Calculated properties

| Compound | Space group | Case | lab value | Method | Remark | Highest Γ-point phonon frequency [1/cm] |
|---|---|---|---|---|---|---|
| Na<sub>2</sub>HgCl<sub>2</sub>Br<sub>2</sub> | C2, No. 5 | - | - | r²SCAN | without LO-TO splitting | 217 |
| AgMnO<sub>2</sub> | C2/m, No. 12 | +1% biaxial strain in the (100) plane | - | PBEsol | not the ground state; without LO-TO splitting | 577 |
| TiGe<sub>2</sub>O<sub>6</sub> | P-31m, No. 162 | on the lattice of ZrGe2O6 | - | r2SCAN+D3(BJ) | without LO-TO splitting | 677 |
| RuAl<sub>2</sub> | Fddd, No. 70 | at 8 GPa | - | PET-OMAD-S (machine-learned potential) | without LO-TO splitting | 488 |
| BaZnOS | P6<sub>3</sub>mc, No. 186 | - | - | PBEsol | without LO-TO splitting | 591 |
| NbIrPb | F-43m, No. 216 | - | - | r²SCAN | without LO-TO splitting | 179 |
| Na<sub>2</sub>CdSnCl<sub>6</sub> | R3, No. 146 | - | - | PBEsol | without LO-TO splitting | 243 |
| BaSi<sub>2</sub> | P4<sub>3</sub>32, No. 212 | +2.4% biaxial strain in the (001) plane | BaSi2 (orthorhombic, Pnma): highest zone-centre phonon = 486 cm⁻¹ (film, Raman microscopy) | r²SCAN | without LO-TO splitting | 340 |
| WC-type TaC | P-6m2 | - | - | PBEsol | without LO-TO splitting | 522 |
| MoNi | P4/nmm | on the lattice of TaNi | - | HSE06 | without LO-TO splitting | 177 |
| RhLi<sub>2</sub>Ga | P4/mmm, No. 123 | - | - | PBEsol | without LO-TO splitting | 465 |
| In3Te4 | R-3m | +0.5% biaxial strain in the (0001) plane | - | rVV10 | without LO-TO splitting | 137 |
| In<sub>4</sub>PAs<sub>3</sub> | Pm, No. 6 | - | - | PBEsol | without LO-TO splitting | 302 |
| La<sub>2</sub>Rh<sub>3</sub>Ge | R-3m, No. 166 | -4.5% biaxial strain in the (0001) plane | - | PBEsol | without LO-TO splitting | 286 |
| ordered Rb0.5K0.5SbS2 | C2 | - | - | SG4 | without LO-TO splitting | 338 |
| RhSbS | P2<sub>1</sub>3, No. 198 | - | - | r²SCAN | without LO-TO splitting | 345 |